Q: What does PBE give for CuAu-I-type Ga2SbAs?
A: The cell volume per atom is 26.8 Å³ per atom.

Q: What does PBEsol give for Hg2AsI (space group P3m1)?
A: The cell volume per atom is 29.0 Å³ per atom.

Task: estimate the PBE result for WMo7N8 (space group P3m1) (-3% isotropic strain within the (0001) plane).
Answer: cell volume per atom 9.7 Å³ per atom

Q: What does vdW-DF2 give for GaAl2P3 (space group P-3m1)?
A: The cell volume per atom is 18.8 Å³ per atom.

Q: What does PET-MAD-S 1.6 (machine-learned potential) give for hcp Mg (space group P63/mmc) (at 1.5 GPa)?
A: The cell volume per atom is 21.9 Å³ per atom.
Measurements on Mg (P63/mmc) at ambient pressure find a volume of 23.79 Å³/atom (diffraction).

Q: What does Stillinger-Weber (force field) give for CdZnSe2 (space group R3m)?
A: The cell volume per atom is 25.1 Å³ per atom.

Q: What does PET-OMat-S (machine-learned potential) give for Al4PAs3 (space group P-43m) (uniaxially strained by -1% along [001])?
A: The cell volume per atom is 22.8 Å³ per atom.

Q: What does PET-OMat-S (machine-learned potential) give for TiTa2NbO8 (space group Immm) (uniaxially strained by +2% along [100])?
A: The cell volume per atom is 11.9 Å³ per atom.

Q: What does r²SCAN give for LaFeAl2O6 (space group P4/mmm) (remark: not the ground state)?
A: The cell volume per atom is 10.1 Å³ per atom.

Q: What does LDA give for Tl2SbBr (space group P-6m2)?
A: The cell volume per atom is 38.0 Å³ per atom.

Task: estimate the LDA result for RuNbO4 (space group Cmmm) (uniaxially strained by +2.4% along [100]).
Answer: cell volume per atom 10.9 Å³ per atom

Q: What does PBEsol give for TaWRh6 (space group P4/mmm)?
A: The cell volume per atom is 14.1 Å³ per atom.

Task: estimate the MACE-MPA-0 (machine-learned potential) result for Co3Ni2Si10 (space group R-3m) (-0.8% isotropic strain within the (11-20) plane).
Answer: cell volume per atom 13.0 Å³ per atom

Q: What does PBE give for TaVB2 (space group R-3m)?
A: The cell volume per atom is 11.0 Å³ per atom.

Task: estimate the PET-MAD-S 1.6 (machine-learned potential) result for In2AlAs3 (space group P3m1) (uniaxially strained by -3% along [1-100]).
Answer: cell volume per atom 26.1 Å³ per atom

Q: What does PET-OMat-S (machine-learned potential) give for Ge2Si3C5 (space group Cm)?
A: The cell volume per atom is 11.1 Å³ per atom.